Calculated properties

compound & space group & system & method & calculated minimum direct band gap [eV] & experimental value \\
\hline
α-TeO2 & P41212 & (101) surface, 4.1 Å film & hybrid DFT (HSE06) & 3.196 & bulk TeO2 (alpha-TeO2 (paratellurite), P41212): smallest direct gap 3.79 eV (powder, diffuse reflectance spectroscopy) \\
CdCa2O3 & Immm & (001) face, 10.0 Å thick film & HISS & 3.189 & - \\